Computed values

With DFT-r2SCAN, we obtain for CsNaTlBi in R3m (remark: doubtful) a me* of 0.28 m_e. With r2SCAN+D3(BJ), we obtain for C10H8Br2Cl2N2Pd in P-1 (under 2 GPa pressure) (remark: without LO-TO splitting) a highest optical phonon frequency at Γ of 3252 cm-1. With DFT-r2SCAN, we obtain for ordered Hf0.25Ti1.75BN in Cm (cell parameters taken from HfSn7B4N4) (remark: doubtful: a control may not isolate what it is meant to, or may not be quite as described) a DOS near EF (about ±0.4 eV) of 0.439 states/eV per atom. With DFT-PBEsol, we obtain for ordered Ge0.375Si0.625 in Pmm2 a theoretical Eg of 0.26 eV. With DFT-r2SCAN, we obtain for zinc-blende HgSe a modulus of rigidity (Hill average) of 13.72 GPa, an E_VRH of 37.72 GPa, an elastic stiffness constant C11 of 59.50 GPa, an elastic stiffness constant C12 of 45.29 GPa, an elastic stiffness constant C44 of 21.29 GPa and a ν_VRH of 0.374. As measured, it has a shear modulus of 14.8 GPa (isotropic average of measured elastic constants), a C11 of 69 GPa (0 K, 10 MHz ultrasonic pulse-echo), a C12 of 46.4 GPa (ultrasonic), a C44 of 22.7 GPa (ultrasonic wave velocities) and a Poisson's ratio of 0.361 (isotropic average of measured elastic constants). Calculations on Mg3Hg3Se4Te2 in P3m1 with PET-OMAD-S+D3(BJ) (machine-learned potential) yield a V/N of 28.5 Å³/atom. Calculations on Zr2HgAl in P4/mmm with DFT-r2SCAN yield an elastic stiffness constant C13 of 91.12 GPa, an elastic stiffness constant C33 of 151.3 GPa, an elastic stiffness constant C44 of 80.97 GPa, a ν_VRH of 0.316, a polycrystalline longitudinal elastic wave velocity vl of 4.485 km s⁻¹ and an aggregate shear-wave velocity VS of 2.326 km s⁻¹. With G0W0+BSE, we obtain for Na2Se5 in C2/m (+0.75% [001]/[010] shear strain) a median energy of optical transitions of 3.407 eV. With DFT-r2SCAN, we obtain for CuAg3Au3In5 in P3m1 a V/N of 21.7 Å³/atom. Calculations on MnZn2WO6 in P1 (spins up-up-down) with DFT-HSE06 yield a highest spin moment of any atom of 4.508 Bohr magnetons and an energy relative to the solution from a ferromagnetic initial guess of -7.381 meV per Mn atom. Calculations on LaCo in P6_3/mmc ((0001) plane strained biaxially by -1%) with PBEsol+SOC yield a theoretical Eg of 0.00 eV. Calculations on AgF2H in R-3m ((0001) plane strained biaxially by +1%) with DFT-PBEsol yield a strain energy per atom of -0.018 meV per atom and a mean biaxial stress (tension positive) of 0.222 GPa. With DFT-PBEsol, we obtain for hexagonal Gd2O3 in P-3m1 (+1.8% shear strain between [11-20] and [1-100]) a theoretical Eg of 3.00 eV. In the lab, unstrained Gd2O3 (Ia-3) shows a band gap of 5.3 eV (approximate). Calculations on YbSbO4 in I4_1/amd with PET-OMat-S (machine-learned potential) yield a bulk modulus K of 131 GPa. Calculations on Sr2Pd3CuBi4 in P-4m2 (-2.4% uniaxial strain parallel to [100]) with DFT-HSE06 yield a DOS near EF (about ±0.2 eV) of 0.393 states/eV per atom and an applied uniaxial stress (σ > 0 for tension) of -0.814 GPa. With DFT-PBEsol, we obtain for MnCo5Tl6 in Cmmm a ρ of 13.45 g/cm³, a mean nearest-neighbor separation of 2.713 Å, a lattice parameter along the a axis of 4.454 Å, a lattice constant b of 13.63 Å, a c lattice constant of 6.407 Å and an average of the 8 shortest interatomic distances from the Tl site of 2.764 Å. With DFT-PBEsol, we obtain for InTaO4 in Cmcm a me* of 0.58 m_e. With TM, we obtain for Nb2SnTe6 in C2/m (remark: doubtful) a DOS near EF (about ±0.2 eV) of 0.535 states/eV per atom. Calculations on ordered In0.2Al0.8P0.4As0.6 in I-4m2 with DFT (LDA) yield a bulk modulus K of 77 GPa. With DFT-PBEsol, we obtain for BaCu in Pnma a DOS near EF (about ±0.2 eV) of 0.650 states/eV per atom. Calculations on Ba5SnS6 in C2/m (+3% biaxial strain in the (100) plane, other dimensions held) with DFT-HSE06 (remark: doubtful: two programs disagree under PBEsol) yield a strain energy per atom of 17.69 meV per atom. With DFT-PBEsol, we obtain for BaOsFeO6 in P312 (remark: doubtful: the average over energy may be far from the value at the Fermi level itself, and can even change the other way) a DOS near EF (about ±0.4 eV) of 0.498 states/eV per atom and a spin polarization P close to the Fermi level of -35.11 %. Calculations on BaSrNi6 in R-3m (at 4 GPa) with DFT-r2SCAN yield a relative change in volume ΔV/V0 of -4.653 %. With optB86b-vdW, we obtain for MnNi3Se2S2 in Cmm2 (on the lattice of CoNi3Se2S2) a DOS near EF (about ±0.2 eV) of 0.587 states/eV per atom.